Task: estimate the optB88-vdW result for rorisite (CaFCl) (space group P4/nmm) (+3% biaxial strain in the (001) plane, other dimensions held) (remark: doubtful).
Answer: hole mass (harmonic mean over directions) 1.758 m_e

Task: estimate the PBE result for c-BAs (at 2.5 GPa).
Answer: computed band gap 1.21 eV
In experiments on BAs (cubic (zinc blende), F-43m) at ambient pressure, the band gap is 1.82 eV (single crystal, 300 K, UV-visible absorption).